AgNCO [P21/m] by DFT (LDA) (remark: doubtful: it relaxed to a cell whose proportions differ from the given one's by over 8%; without LO-TO splitting) -> highest-frequency Γ mode without LO–TO splitting 2255 cm^-1; vs experiment: highest zone-centre phonon = 2152 cm⁻¹ (powder, FT-IR absorption)
SrCaSb [I4/mmm] by MACE-MPA-0+D3(BJ) (machine-learned potential) (remark: without LO-TO splitting) -> highest-frequency Γ mode without LO–TO splitting 209 cm^-1
SnCd2O4 [C2/m, No. 12] by DFT-r2SCAN (remark: without LO-TO splitting) -> highest-frequency Γ mode without LO–TO splitting 650 cm^-1
ordered Sn0.2Si0.4Ge0.4 [Cm, No. 8] by GFN1-xTB (tight binding) (remark: without LO-TO splitting) -> highest-frequency Γ mode without LO–TO splitting 373 cm^-1
Ti2HfS6 [R-3, No. 148], using the HfZr2S6 cell parameters by HSE06+D3 (remark: without LO-TO splitting) -> highest-frequency Γ mode without LO–TO splitting 333 cm^-1
SnZrBr8 [P2, No. 3] by r2SCAN+D3(BJ)-ATM (remark: without LO-TO splitting) -> highest-frequency Γ mode without LO–TO splitting 284 cm^-1
Cd2Au2YMg [P-3m1, No. 164], +0.5% equibiaxial strain in (0001) by HSE12 (remark: without LO-TO splitting) -> highest-frequency Γ mode without LO–TO splitting 230 cm^-1
CoMo [P4/mmm, No. 123], -1% equibiaxial strain in (001) by DFT-r2SCAN (remark: without LO-TO splitting) -> highest-frequency Γ mode without LO–TO splitting 243 cm^-1